VI3 (C2/m) | MS2 | magnetic moment 0.50 μB/atom [expt.: VI3 (R-3): saturation moment per atom 0.3 μB (magnetization)]
CCrHf4N4 (I4mm, #107) | hybrid DFT (HSE06) | magnetic moment 0.32 μB/atom
Ti2Fe2Ir2SnAl (P-4m2) | WC | magnetic moment 0.13 μB/atom
ClLa2O4Sm (P4/mmm, #123) | PBEsol+SOC | magnetic moment 0.62 μB/atom
Cl4Os (Cmmm, #65), ε_biax = +2% in the (001) plane | DFT (LDA) | magnetic moment 0.00 μB/atom
Co4FeNi8 (C2/m, #12) | BEEF-vdW | magnetic moment 1.09 μB/atom
MnS4SiTl2 (I-42m, #121), in the unit cell of Tl2MnSiSe4 | DFT (r2SCAN) | magnetic moment 0.00 μB/atom
MnSe4TeZn4 (I-4, #82), in the unit cell of Cd4MnSe4Te | DFT (r2SCAN) | magnetic moment 0.50 μB/atom